Calculated properties

With LDA (VWN), we obtain for Ti4CN3 (Cmmm) a density of electronic states g(E) within roughly 0.2 eV on either side of the Fermi level of 0.369 states/eV per atom. With DFT (LDA), we obtain for B2 W$_{0.5}$Mo$_{0.5}$ a density of electronic states g(E) within roughly 0.2 eV on either side of the Fermi level of 0.535 states/eV per atom and a Fermi-surface average of v$_F$ of 6.288 10⁵ m/s. With DFT (LDA), we obtain for WHfN$_2$ (P$\bar{6}$m2, hexagonal) (under an applied pressure of 2 GPa) a density of electronic states g(E) within roughly 0.2 eV on either side of the Fermi level of 0.245 states/eV per atom and a Fermi-surface average of v$_F$ of 2.875 10⁵ m/s. Calculations on Sn$_8$CuAu (C222, orthorhombic) with DFT (LDA) (remark: doubtful) yield a density of electronic states g(E) within roughly 0.2 eV on either side of the Fermi level of 0.445 states/eV per atom. Calculations on CoLi$_2$GeO$_4$ (P2/m, monoclinic) with WC yield a density of electronic states g(E) within roughly 0.2 eV on either side of the Fermi level of 0.375 states/eV per atom, a degree of spin polarisation around E$_F$ of -99.27 % and a maximum local spin moment of 2.548 Bohr magnetons. With DFT-PBE, we obtain for Pb$_3$PSb (P3m1, trigonal) (under an applied pressure of 2 GPa) a density of electronic states g(E) within roughly 0.2 eV on either side of the Fermi level of 0.280 states/eV per atom. Calculations on ordered InP$_{0.5}$Sb$_{0.5}$ (R$\bar{3}$m, rhombohedral) with DFT-PBE yield a density of electronic states g(E) within roughly 0.2 eV on either side of the Fermi level of 0.489 states/eV per atom and a Fermi-surface average of v$_F$ of 7.844 10⁵ m/s. With DFT (LDA), we obtain for InSb2AlN4 (P-4m2) a density of electronic states g(E) within roughly 0.2 eV on either side of the Fermi level of 0.381 states/eV per atom. Calculations on HfZrN2 (P-6m2) (-1.6% biaxial strain in the (0001) plane) with DFT (LDA) yield a density of electronic states g(E) within roughly 0.2 eV on either side of the Fermi level of 0.265 states/eV per atom, an E(ε) − E(0) of 12.28 meV atom⁻¹ and a mean in-plane normal stress in the tension-positive convention of -10.51 GPa. Calculations on WAs$_2$ (C2/m, monoclinic) with DFT-PBE yield a density of electronic states g(E) within roughly 0.2 eV on either side of the Fermi level of 0.412 states/eV per atom. With rev-vdW-DF2, we obtain for GeV$_2$C$_2$Sn (P3m1, trigonal) a density of electronic states g(E) within roughly 0.2 eV on either side of the Fermi level of 0.780 states/eV per atom. Experiment gives CrKF3 (C2/m) an ordered moment of 3.34 μB (for Cr, at 10 K, by neutron diffraction, on a polycrystal). Calculations on CrKF$_3$ (Pm$\bar{3}$m, cubic) with DFT-PBEsol yield a density of electronic states g(E) within roughly 0.2 eV on either side of the Fermi level of 0.183 states/eV per atom, a degree of spin polarisation around E$_F$ of 100 % and a maximum local spin moment of 3.508 Bohr magnetons. With DFT-PBEsol, we obtain for RuNbO$_4$ (Cmmm, orthorhombic) ((010) plane strained biaxially by +0.5%) a density of electronic states g(E) within roughly 0.2 eV on either side of the Fermi level of 0.694 states/eV per atom, an E(ε) − E(0) of 0.972 meV atom⁻¹ and a mean in-plane normal stress in the tension-positive convention of 3.185 GPa. With DFT-PBEsol, we obtain for ordered ScTe$_{0.5}$Se$_{0.5}$ (R$\bar{3}$m, rhombohedral) a density of electronic states g(E) within roughly 0.2 eV on either side of the Fermi level of 0.558 states/eV per atom. With DFT-PBE, we obtain for Au$_2$Ge$_2$Te$_5$ (P$\bar{3}$m1, trigonal) (remark: doubtful) a density of electronic states g(E) within roughly 0.2 eV on either side of the Fermi level of 0.415 states/eV per atom. With DFT-PBE, we obtain for a 2D form of WMo2ReSe8 (using the WMo2ReS8 cell parameters) a density of electronic states g(E) within roughly 0.2 eV on either side of the Fermi level of 0.472 states/eV per atom.